O3-NaRhO2 [R-3m, #166], -3% biaxial strain in the (0001) plane by revPBE → volume 11.1 Å³ per atom; vs experiment: unstrained NaRhO2 (R-3m): volume 10.75 Å³/atom (diffraction)
D022 NbAl3 [I4/mmm, #139] by LDA → volume 15.3 Å³ per atom
B1 LaS, at 1 GPa by PBEsol → volume 24.2 Å³ per atom; vs experiment: LaS (Fm-3m) at ambient pressure: volume 24.24 Å³/atom (diffraction)
HfSiC2 [P-4m2] by r2SCAN → volume 13.0 Å³ per atom
Ti3Al [P63/mmc], at 1.5 GPa by PET-OMAD-S (machine-learned potential) → volume 15.9 Å³ per atom; vs experiment: Ti3Al (P63/mmc) at ambient pressure: volume 16.72 Å³/atom (300 K, diffraction)
rocksalt BaSe, -1% uniaxial strain along [111] by rev-vdW-DF2 → volume 36.9 Å³ per atom; vs experiment: unstrained BaSe (Fm-3m): volume 35.94 Å³/atom (diffraction)
rock-salt RbI [Fm-3m] by LDA → volume 44.8 Å³ per atom; vs experiment: volume 49.21 Å³/atom (diffraction)
cubic BAs [F-43m], +1.5% biaxial strain in the (001) plane by PBE+D3 → volume 14.0 Å³ per atom; vs experiment: unstrained BAs (F-43m): volume 13.63 Å³/atom (diffraction)
KI [Fm-3m], at 3 GPa by PET-OMAD-S (machine-learned potential) → volume 36.3 Å³ per atom; vs experiment: KI (Fm-3m) at ambient pressure: volume 43.78 Å³/atom (diffraction)
O1-LiTiS2 by PBEsol → volume 15.3 Å³ per atom; vs experiment: volume 16.03 Å³/atom (diffraction)
wurtzite BP by PBEsol → volume 11.5 Å³ per atom; vs experiment: BP (F-43m): volume 11.77 Å³/atom (diffraction)
NbFeSb [F-43m] by revTPSS → volume 17.2 Å³ per atom
rocksalt TlCl [Fm-3m, #225] by PET-OMAD-S (machine-learned potential) → volume 31.7 Å³ per atom; vs experiment: TlCl (Pm-3m): volume 29.68 Å³/atom (diffraction)
ZrSiC2 [P3m1, #156], -1.5% biaxial strain in the (0001) plane by PBE → volume 13.2 Å³ per atom
B2NP [Cm, #8] by PBE+D3(BJ) → volume 9.6 Å³ per atom
CdZnSe2 [R3m] by PET-OMAD-S (machine-learned potential) → volume 25.2 Å³ per atom